Simulation summary

C [Fd-3m], (111) surface, 6.2 Å film, hydrogen-capped; LDA; calculated band gap Eg 2.90 eV [experiment: bulk C (diamond, Fd-3m): band gap 5.4 eV (298 K)]
As2 Ga1 In2 Sb1(0 1 0) [#44], 13.1 Å thin film; HSE03; calculated band gap Eg 0.88 eV
Al1 Ga1 Sb2(0 1 0) [#26], 7.5 Å thin film; HSE06@PBE; calculated band gap Eg 1.32 eV
Al2 As1 Ga1 P2 [#44]; PBE; calculated band gap Eg 1.49 eV
rock salt scandium monoantimonide; WC; calculated band gap Eg 0.00 eV
beta-gallium mononitride(1 1 0), 11.1 Å thin film; HSE06@PBE; calculated band gap Eg 2.80 eV [experiment: bulk GaN (zinc-blende, F-43m): band gap 3.27 eV (approximate value)]
YZnAsO [P4/nmm], (100) surface, 4.0 Å film; HSE06@PBE; calculated band gap Eg 1.73 eV [experiment: bulk YZnAsO (P4/nmm): band gap 1.9 eV (optical)]
Al3 B1 P4(0 1 0) [#8], 3.7 Å thin film; PBE0@PBE; calculated band gap Eg 3.25 eV